| crystal | space group | functional | volume [Å³ per atom] | measured |
|---|---|---|---|---|
| Ba5Sr4Ca4 intermetallic | Cm | DFT-r2SCAN | 56.1 | - |
| FeRhIr2 | C2/m | DFT-r2SCAN | 13.7 | - |
| RuPtIn2 intermetallic | P4/mmm | DFT-r2SCAN | 16.9 | - |
| C24H18N4 | P-1 | r2SCAN+rVV10 | 9.4 | volume = 10.12 Å³/atom (293 K, diffraction) |